First-principles data

formula & space group & system & functional & formation energy [eV per atom] & measured \\
\hline
In3PTe3 & R3m, #160 & treated as non-magnetic & DFT-r2SCAN & -0.40 & - \\
SrCa2O3 & P-3m1, #164 & - & r2SCAN0 & -3.10 & - \\
β-silicon nitride & - & - & DFT-r2SCAN & -1.28 & formation enthalpy -828 kJ/mol (powder, 298.15 K, fluorine combustion calorimetry) \\
K2SrMgSb2 & Pmc21 & - & r2SCAN+rVV10 & -0.86 & - \\
NiZnAl4 & I4/mcm, #140 & - & DFT-r2SCAN & -0.25 & - \\
Fe3Al8 & C2/c, #15 & - & r2SCAN+rVV10 & -0.22 & - \\
NaSrAs & P-62m, #189 & - & DFT-r2SCAN & -1.07 & - \\
VCoSi & Pnma, #62 & - & DFT-r2SCAN & -0.55 & - \\
Hf2AsO2 & I4/mmm & - & DFT-r2SCAN & -2.59 & - \\
LiCa3In & Cmcm, #63 & - & DFT-r2SCAN & -0.29 & - \\
CsAg(SeO4)2 & C2/m, #12 & - & DFT-r2SCAN & -0.78 & - \\
Th4AlGe & I422, #97 & - & r2SCAN+rVV10 & -0.43 & - \\
Sr6ScAl(BO3)6 & R-3, #148 & - & DFT-r2SCAN & -3.14 & - \\
CaRuO4 & P-1, #2 & - & DFT-r2SCAN & -1.80 & - \\
Sc2W2C3 & C2/m, #12 & - & DFT-r2SCAN & -0.50 & - \\
Lu3GaO6 & R-3, #148 & - & DFT-r2SCAN & -3.40 & - \\
CsPd2Sb & P63/mmc & - & r2SCAN+rVV10 & -0.42 & - \\
V3CAs & Cmcm, #63 & - & DFT-PBEsol & -0.60 & - \\
AgCd2AlSe4 & I-42m & - & DFT-HSE06 & -0.77 & - \\
InHf3N2 & P63/mmc, #194 & - & DFT-r2SCAN & -1.40 & - \\
Zr3Ag4Zn2 & I4/mmm, #139 & - & DFT-r2SCAN & -0.07 & - \\
Er3Ni3Cu & Cmcm & - & DFT-r2SCAN & -0.42 & - \\
Sr14Nb6O29 & P1, #1 & - & r2SCAN+rVV10 & -3.20 & - \\
Au6Hg5 & P63/mcm & - & DFT-r2SCAN & -0.01 & - \\
KAlTe2 & I4/mcm, #140 & - & DFT-r2SCAN & -0.96 & - \\
Mo2IrB2 & Pnnm & - & DFT-r2SCAN & -0.43 & - \\
Ba5Ga5Bi & P-6m2, #187 & - & DFT-r2SCAN & -0.67 & - \\
BaLa4Cu4FeO13 & P4/m, #83 & - & DFT-r2SCAN & -2.39 & - \\
ScAlO3 & P63cm & - & r2SCANh & -3.61 & - \\
NaIrIn5 & P4/mmm, #123 & - & DFT-r2SCAN & -0.24 & - \\
6H-strontium manganite & P63/mmc, #194 & - & DFT-r2SCAN & -2.62 & - \\
LaSiBO5 stillwellite & P3121, #152 & - & DFT-r2SCAN & -3.25 & - \\